Calculated properties

1. FrCsPb2F6 (space group Fm-3m, no. 225), (111) plane strained biaxially by -2.4%: B3LYP (remark: without LO-TO splitting) highest phonon wavenumber at q = 0 (without LO–TO splitting) 416 cm^-1
2. AgAuAl2O4 (space group P-6m2, no. 187): DFT (PBEsol) bulk modulus 182 GPa
3. chalcopyrite AgGaSe2, uniaxially strained by +2.4% along [110], zero transverse strain: DFT (PBEsol) strain energy 4.028 meV atom⁻¹, uniaxial stress (+ tensile, − compressive) 2.171 GPa
4. RbCsHg2As2 (space group P-3m1, no. 164): SevenNet-l3i5 (machine-learned potential) Hill-averaged shear modulus G_H 10.83 GPa, Hill-averaged Young's modulus 28.05 GPa, C11 66.95 GPa, C12 35.96 GPa, C13 9.28 GPa, C33 18.35 GPa
5. BaInBO3F2 (space group P63/m): DFT (PBEsol) bulk modulus 68 GPa
6. Sr4O2IBr3 (space group Cm): DFT (PBEsol) Hill-averaged shear modulus G_H 10.08 GPa, Hill-averaged Young's modulus 27.46 GPa, highest Gamma-point phonon wavenumber of the calculated cell 463.7 cm^-1, energy relative to the composition-weighted average of Sr2OI2 and Sr2OBr2 in their Ibam forms 7.328 meV atom⁻¹, VRH Poisson's ratio 0.362, longitudinal sound speed in the polycrystalline material 3.215 km s⁻¹
7. GaAlAsBi (space group P3m1, no. 156), constrained to the GaAlAsSb lattice: DFT-LDA N(E) within ~0.2 eV of E_F 0.045 states/eV per atom
8. Cs2Hg3Ti2S8 (space group P-1, no. 2): DFT (PBEsol) static dielectric constant ε_0 14.6
9. SnTe (space group Pnma, no. 62), (100) plane strained biaxially by -1%: MGGAC calculated minimum direct band gap 0.822 eV [expt.: unstrained SnTe (Fm-3m): band gap = 0.18 eV]
10. AgInSe2O8 (space group C2/m, no. 12): LAK (remark: doubtful: it includes the strain energy of another functional's geometry) E_f -1.02 eV atom⁻¹
11. MgPb2ZnSe4 (space group P-42m, no. 111): PET-OMat-S (machine-learned potential) (remark: doubtful: the cell is unstable against strain in DFT) C11 41.21 GPa, C12 30.85 GPa, C13 35.97 GPa, C33 53.72 GPa, C44 -13.95 GPa
12. NiAu (space group P4/nmm, no. 129), 8 GPa: LDA+SOC N(E) within ~0.2 eV of E_F 1.106 states/eV per atom, largest atomic spin magnetic moment 0.389 Bohr magnetons, highest atom-resolved orbital moment m_L in absolute value 0.040 Bohr magnetons
13. chalcopyrite BeSiAs2: DFT (PBEsol) (remark: doubtful) static dielectric constant ε_0 11.9
14. KNaAsH (space group P3m1): r2SCAN meta-GGA mean atomic volume 24.7 Å^3/atom
15. ScAgCr2O8 (space group I-4m2, no. 119): PET-OMat-S (machine-learned potential) Hill-averaged shear modulus G_H 27.13 GPa, Hill-averaged Young's modulus 74.43 GPa, C11 149.3 GPa, C12 41.62 GPa, C13 80.59 GPa, C33 192.6 GPa
16. NaYS2 (space group R-3m, no. 166): HSE06 hybrid DFT calculated bandgap energy 3.27 eV [expt.: NaYS2 (R-3m): optical gap = 4.01 eV (at room temperature, from photoluminescence excitation spectra, on an Eu-doped single crystal)]